Task: estimate the DFT-r2SCAN result for tetragonal BeO in P4_2/mnm ((001) plane strained biaxially by -2%) (remark: without LO-TO splitting).
Answer: highest-frequency Γ mode without LO–TO splitting 1006 1/cm
As measured, unstrained BeO (bromellite, P63mc) has a highest zone-centre phonon of 1097 cm⁻¹ (Raman).

Task: estimate the MACE-MPA-0 (machine-learned potential) result for rhombohedral CdHgSSe in R3m (-1% uniaxial strain parallel to [0001]) (remark: without LO-TO splitting).
Answer: highest-frequency Γ mode without LO–TO splitting 240 1/cm

Task: estimate the SevenNet-l3i5 (machine-learned potential) result for orthorhombic Te2MoO9 in Cmmm (remark: without LO-TO splitting).
Answer: highest-frequency Γ mode without LO–TO splitting 874 1/cm

Q: What does MACE-MPA-0 (machine-learned potential) give for trigonal MoNbN2 in P321 (remark: without LO-TO splitting)?
A: The highest-frequency Γ mode without LO–TO splitting is 538 1/cm.

Task: estimate the SevenNet-l3i5 (machine-learned potential) result for trigonal AuNiPdSn in P3m1 (remark: without LO-TO splitting).
Answer: highest-frequency Γ mode without LO–TO splitting 233 1/cm

Task: estimate the DFT-PBE result for orthorhombic TiSi2O6 in C222 (-1.6% uniaxial strain parallel to [010]) (remark: without LO-TO splitting).
Answer: highest-frequency Γ mode without LO–TO splitting 1131 1/cm

Task: estimate the DFT-PBE result for a nanosheet of PtSe2 (remark: without LO-TO splitting).
Answer: highest-frequency Γ mode without LO–TO splitting 228 1/cm

Q: What does PET-OMAD-S (machine-learned potential) give for Mo2Ru2CN3 in P3m1 (remark: without LO-TO splitting)?
A: The highest-frequency Γ mode without LO–TO splitting is 606 1/cm.

Q: What does DFT-PBEsol give for orthorhombic Ti3SiO8 in Cmmm (remark: without LO-TO splitting)?
A: The highest-frequency Γ mode without LO–TO splitting is 820 1/cm.

Q: What does DFT-PBE give for tetragonal Cd2STe in P-4m2 ((110) in-plane biaxial strain of +1.5%, no out-of-plane cell relaxation) (remark: without LO-TO splitting)?
A: The highest-frequency Γ mode without LO–TO splitting is 209 1/cm.

Task: estimate the PET-OMAD-S+D3(BJ) (machine-learned potential) result for orthorhombic Ta2NiS5 in Cmcm ((010) plane strained biaxially by -0.5%) (remark: without LO-TO splitting).
Answer: highest-frequency Γ mode without LO–TO splitting 415 1/cm
In experiments on Ta2NiS5 (Cmcm), the highest zone-centre phonon is 393 cm⁻¹ (the highest Raman-active mode, by Raman scattering, on a single crystal).

Q: What does MACE-MPA-0 (machine-learned potential) give for orthorhombic RhCu in Pmma (remark: without LO-TO splitting)?
A: The highest-frequency Γ mode without LO–TO splitting is 226 1/cm.

Q: What does SevenNet-l3i5 (machine-learned potential) give for cubic Ba2NbRuO6 in Fm-3m (remark: without LO-TO splitting)?
A: The highest-frequency Γ mode without LO–TO splitting is 687 1/cm.

Q: What does optB88-vdW give for trigonal W2SeTe3 in P3m1 (remark: without LO-TO splitting)?
A: The highest-frequency Γ mode without LO–TO splitting is 260 1/cm.

Q: What does PET-OMAD-S (machine-learned potential) give for orthorhombic WMoO6 in Cmm2 (optimized from Cmm2 structure 1) (remark: without LO-TO splitting)?
A: The highest-frequency Γ mode without LO–TO splitting is 1010 1/cm.

Task: estimate the PBEsol+D3(BJ) result for rhombohedral AgHF2 in R-3m (remark: without LO-TO splitting).
Answer: highest-frequency Γ mode without LO–TO splitting 1601 1/cm

Task: estimate the SevenNet-0 (machine-learned potential) result for a sheet of ReSSe (on the lattice of WSSe) (remark: without LO-TO splitting).
Answer: highest-frequency Γ mode without LO–TO splitting 343 1/cm

Task: estimate the PET-OMat-S (machine-learned potential) result for InGa3N3As in Cm (remark: without LO-TO splitting).
Answer: highest-frequency Γ mode without LO–TO splitting 567 1/cm

Task: estimate the PET-OMAD-S (machine-learned potential) result for L12 Au3Cu (uniaxial ε_[001] = +2%, ε⊥ = 0) (remark: without LO-TO splitting).
Answer: highest-frequency Γ mode without LO–TO splitting 156 1/cm

Q: What does MACE-MPA-0 (machine-learned potential) give for a nanosheet of CoCl2 (uniaxial ΔL/L0 = +0.5% along the in-plane direction orthogonal to a shortest lattice vector) (remark: without LO-TO splitting)?
A: The highest-frequency Γ mode without LO–TO splitting is 215 1/cm.

Task: estimate the PET-OMat-S (machine-learned potential) result for orthorhombic InGa2As2Sb in Imm2 ((001) plane strained biaxially by -1%) (remark: without LO-TO splitting).
Answer: highest-frequency Γ mode without LO–TO splitting 243 1/cm

Task: estimate the MACE-MPA-0 (machine-learned potential) result for Na2WSe4 in P-62m (remark: without LO-TO splitting).
Answer: highest-frequency Γ mode without LO–TO splitting 208 1/cm

Q: What does PET-OMat-S (machine-learned potential) give for GaBP2 in P3m1 (remark: without LO-TO splitting)?
A: The highest-frequency Γ mode without LO–TO splitting is 687 1/cm.

Q: What does DFT-PBEsol give for trigonal SnSi7 in P3m1 (lattice fixed to that of GeSi7) (remark: without LO-TO splitting)?
A: The highest-frequency Γ mode without LO–TO splitting is 513 1/cm.